Simulation summary

When HfGeO4 in I-4m2 is calculated with r2SCAN+rVV10, the theoretical band-gap energy is 3.5 eV. When Ge4HgS5 in I4/mmm (constrained to the PbGe4S5 lattice) is calculated with GGA-PBEsol, the theoretical band-gap energy is 0.0 eV. When CdO6Zn5 in P3m1 is calculated with WC (remark: doubtful: the gap is so narrow that the bands may be crossed or inverted), the theoretical band-gap energy is 0.1 eV. When MnFeNi in P3m1 is calculated with PW91, the theoretical band-gap energy is 0.0 eV. We ran HSE on AsBaCd2P in P4mm and found that its theoretical band-gap energy is 1.0 eV. We ran r²SCAN on Al3As4In in Amm2 (-1.5% (010) biaxial strain, out-of-plane dimension fixed) and found that its theoretical band-gap energy is 1.5 eV. We ran DFT-LDA on AlNbO6Sr2 in P4/mmm and found that its theoretical band-gap energy is 0.4 eV. We ran r2SCAN+rVV10 on 1T-SnSe2 in P-3m1 (+2% biaxial strain in the (0001) plane) and found that its theoretical band-gap energy is 0.7 eV. As measured, unstrained SnSe2 (P-3m1) has a band gap of 1.0 eV. When Ba2CaHf3O9 in Cmmm is calculated with HSE, the theoretical band-gap energy is 5.2 eV. We ran HSE on MoS2Se2W in Pm (+2% (001) biaxial strain, out-of-plane dimension fixed) and found that its theoretical band-gap energy is 1.1 eV. Experimentally, MoS2Se2W (alloy, P63/mmc) has an optical gap of 1.74 eV (nanostructure, UV-Vis absorbance). When AsGaIn2Sb2 in Pmn2_1 (-1.2% [100] uniaxial strain) is calculated with GGA-PBEsol, the theoretical band-gap energy is 0.0 eV. We ran RPBE on HfZr3C4 in C2/m (-3% biaxial strain in the (010) plane) and found that its theoretical band-gap energy is 0.0 eV. We ran vdW-DF2 on Mn2S3Zn in C2/m (Immm-type ordering) (remark: not the ground state) and found that its theoretical band-gap energy is 0.0 eV. When orthorhombic BaI2 in Pnma is calculated with GGA-PBE, the theoretical band-gap energy is 3.5 eV. We ran GGA-PBEsol on a nanosheet of ITl and found that its theoretical band-gap energy is 2.5 eV. We ran PW91 on O4SiW in I-4m2 and found that its theoretical band-gap energy is 0.8 eV. We ran HSE06+D4 on Bi2In3K3 in P-6m2 (constrained to the K3Na3Bi2 lattice) and found that its theoretical band-gap energy is 0.0 eV. When Hg2S3SeZn2 in Pm (constrained to the Cd2Zn2S3Se lattice) is calculated with HSE06@PBE, the theoretical band-gap energy is 1.0 eV. When Ba2ZrTiO6 in P4/mmm is calculated with GGA-PBEsol, the theoretical band-gap energy is 2.3 eV. As measured, Ba2ZrTiO6 (alloy, Pm-3m) has a band gap of 3.3 eV (diffuse reflectance). We ran GGA-PBE on marcasite-type As2Os ((010) biaxial strain, ε = +1.5%) and found that its theoretical band-gap energy is 0.5 eV. Measurements on unstrained As2Os (Pnnm) find an optical gap of 0.9 eV (298 K, approximate, diffuse reflectance). When TiGeO4 in Cmmm is calculated with PBE0, the theoretical band-gap energy is 3.5 eV. We ran GGA-PBEsol on H2Cd2SiO5 in Imm2 and found that its theoretical band-gap energy is 2.2 eV. When BaO6Ru2Sr in Amm2 (+2% [100] uniaxial strain) is calculated with GGA-PBE, the theoretical band-gap energy is 0.0 eV. We ran HSE06@PBE on K4SnO4 in P-1 (-1% biaxial strain in the (001) plane) and found that its theoretical band-gap energy is 4.1 eV. We ran HSEsol on N11Na3V6 in P4bm (at 10 GPa) and found that its theoretical band-gap energy is 0.4 eV. When InPS4 in I-4 is calculated with PBE0@PBE, the theoretical band-gap energy is 4.1 eV. Experiment gives InPS4 (I-4) a band gap of 3.44 eV. When AlWN2 in P63/mmc is calculated with GGA-PBEsol, the theoretical band-gap energy is 0.0 eV. When Lu2MgSe4 in Fd-3m is calculated with GGA-PBE, the theoretical band-gap energy is 1.4 eV. We ran HSE on ScTaCl8 in P2 (-1% biaxial strain in the (001) plane) and found that its theoretical band-gap energy is 3.2 eV. We ran HSE on AlO4Ta in P-42_1m and found that its theoretical band-gap energy is 5.1 eV. When Al2Ga3Sb5 in R3m is calculated with DFT-LDA, the theoretical band-gap energy is 0.4 eV. Measurements on Al0.4Ga0.6Sb (alloy, F-43m) find a band gap of 1.16 eV (300 K, cast ingot, p-type 8.6e17 to 2.8e18 cm-3, optical). We ran GW (G0W0 from PBE) on rock salt AgI and found that its theoretical band-gap energy is 1.3 eV. Measurements on AgI (phase not stated) find a band gap of 2.8 eV (298 K).